- LiLa2AgO2Se2 (space group P-4m2, #115): r2SCAN+D4 m_e* 0.33 m₀
- AlYCu2 (space group Fm-3m, #225): AM05 calculated energy gap 0.00 eV
- Nb3Co2Mo2 (space group R-3m, #166): hybrid DFT (HSE06) formation energy 0.15 eV per atom
- C10Br22 (space group P-1, #2): HSE06+D3(BJ) (remark: doubtful: the cells may differ in a second way, such as a distortion that only some of them made, so their differences needn't come from the stated change) V/N 24.5 Å^3/atom
- Mg2CdZnO4 (space group Pm), +1.6% uniaxial strain along [100]: PBEsol+D3 V/N 12.9 Å^3/atom
- NbTiPt6 (space group P4/mmm, #123), cell parameters taken from NbCrPt6: DFT (r2SCAN) N(E) within ~0.2 eV of E_F 1.011 states/eV per atom
- B2 MgLa: hybrid DFT (HSE06) c44 38.04 GPa, ν (Hill average) 0.224
- ordered BaCuP0.5As0.5 (space group P-6m2, #187): DFT (r2SCAN) N(E) within ~0.2 eV of E_F 0.096 states/eV per atom
- PrRuSi (space group P4/nmm, #129): DFT (r2SCAN) (remark: 4f moments left out) N(E) within ~0.2 eV of E_F 0.702 states/eV per atom, largest atomic spin magnetic moment 0.000 μB; vs experiment: ordered moment = 2.67 μB (for Pr, by neutron diffraction)
- ordered Cd0.6Zn0.4Se0.6Te0.4 (space group R3m, #160): DFT (r2SCAN) formation energy -0.45 eV per atom
- cadmium diarsenide (space group I4122, #98), -1% isotropic strain within the (110) plane: hybrid DFT (HSE06) unit-cell edge length a 8.043 angstrom, unit cell dimension c 4.654 angstrom, crystallographic density D_x 5.787 g/cm³, avg. NN distance r_NN 2.521 angstrom, d_min(Cd–first shell) 2.703 angstrom, maximum first-shell Cd–neighbour separation r_max 2.716 angstrom; vs experiment: unstrained CdAs2 (I4122): a = 7.954, c = 4.678 Å, density = 5.86 g/cm³ (293 K)
- ZrPdGe (space group P63mc, #186): DFT (LDA) (remark: doubtful: it includes the strain energy of another functional's geometry) formation energy -0.89 eV per atom
- MgYNi4 (space group F-43m): MS2 N(E) within ~0.2 eV of E_F 0.624 states/eV per atom
- Sc4Au3Zn (space group P4/mmm, #123): BEEF-vdW lowest zone-center optical phonon frequency (negative if imaginary) 45.62 cm⁻¹
- TaNb2Cr2N5 (space group Imm2, #44): DFT (r2SCAN) V/N 10.1 Å^3/atom
- MgCoNi2B (space group P4/mmm): PET-OMat-S (machine-learned potential) compression modulus 162 GPa
- MoPt3 (space group Pm-3m): rev-vdW-DF2 compression modulus 262 GPa
- cyclodecasulfur (sulfur): HSE06+D3(BJ) calculated energy gap 2.92 eV; vs experiment: S (Fddd): band gap = 2.6 eV (300 K)
- Nb2W3Mo4 (space group P-3m1, #164): DFT (PBEsol) formation energy -0.10 eV per atom
- permingeatite (Cu3SbSe4), under uniaxial strain of +1% in the [001] direction: AM05 V/N 22.8 Å^3/atom; vs experiment: unstrained Cu3SbSe4 (I-42m): volume = 22.59 Å³/atom (diffraction)
- YCoF6 (space group R-3, #148): DFT (PBEsol) magnetic moment 0.50 μ_B/atom
- BeZnSn2As4 (space group I-4, #82): PBEsol+D3 directionally averaged hole effective mass (harmonic mean) 0.073 m₀
- NiAs-type beryllium telluride (space group P63/mmc, #194): r2SCAN+SOC N(E) within ~0.2 eV of E_F 0.125 states/eV per atom
- MnFe2Pd2Ni7 (space group Pmm2), +3% biaxial strain in the (001) plane, other dimensions held: MACE-MPA-0 (machine-learned potential) energy relative to the unstrained structure 24.37 meV atom⁻¹, ⟨σ_∥⟩ (tension positive) 9.880 GPa
- ScPb2TaO6 (space group I4/m, #87), under an applied pressure of 6 GPa: hybrid DFT (HSE06) calculated energy gap 3.36 eV
- MgNiN (space group P4/mmm): DFT (r2SCAN) c33 596.3 GPa, c44 52.22 GPa, ν (Hill average) 0.271, polycrystalline longitudinal sound velocity 7.232 km s⁻¹, transverse sound velocity v_t of the polycrystalline aggregate 4.056 km s⁻¹, θ_D from elastic constants 597.5 K
- Re2GaC (space group P63/mmc): DFT (PBEsol) N(E) within ~0.2 eV of E_F 0.802 states/eV per atom
- Nb2NiPt (space group Pmm2, #25), under an applied pressure of 2 GPa: DFT (r2SCAN) V/N 15.2 Å^3/atom
- NbSn2Te6 (space group C2/m): rVV10 V/N 32.7 Å^3/atom
- AgGa3AsPSe2 (space group P2, #3), Pmm2 configuration: hybrid DFT (HSE06) calculated energy gap 1.23 eV
- CrRu8 (space group I4/mmm, #139): DFT (r2SCAN) V/N 13.4 Å^3/atom
- CHI3 (space group P63), at 3 GPa: r2SCAN+D3(BJ) directionally averaged hole effective mass (harmonic mean) 0.602 m₀